Simulation summary

Mg5S2Se2Te (R3m) by PET-MAD-S 1.6 (machine-learned potential) => volume per atom 26.1 Å^3/atom
O2 S1 (P212121) by r2SCAN+D3(BJ)-ATM => volume per atom 17.4 Å^3/atom [experiment: O2 S1 (Aea2): volume 18.45 Å³/atom (143 K, diffraction)]
Cd1 Mg5 Sn2 Zn4 (I4/mmm) by PET-OMat-S (machine-learned potential) => volume per atom 20.2 Å^3/atom
Ag2 Au1 Zr1 (I4/mmm) by MACE-MPA-0 (machine-learned potential) => volume per atom 18.5 Å^3/atom